Computed values

| compound | space group | system | method | result | experiment |
|---|---|---|---|---|---|
| GdBe2B4O8(BO3) | Pna21 | - | r²SCAN | average volume per atom 10 A^3/atom | volume = 9.86 Å³/atom (293 K, diffraction) |
| ordered Cs0.5Rb0.5SrBr3 | R32 | - | r²SCAN | net spin moment 0.0 μB/atom | - |
| RuRh3Ga4 | Im-3m | - | r²SCAN | E_f -0.7 eV atom⁻¹ | - |
| LuRhO3 | Pnma | - | r²SCAN | modulus of rigidity 77 GPa; Young's modulus (Y) 206 GPa | - |
| LaYBrCl2 | C2/m | - | r²SCAN | average volume per atom 31 A^3/atom | - |
| PbTa2S3 | P-6m2 | - | r2SCAN+rVV10 | average volume per atom 20 A^3/atom | - |
| Sr3Ru2O7F2 | P2/c | - | r²SCAN | E_f -2.4 eV atom⁻¹ | - |
| K35F39 | P2/m | no spin | r2SCAN+rVV10 | bulk modulus B_0 21 GPa | - |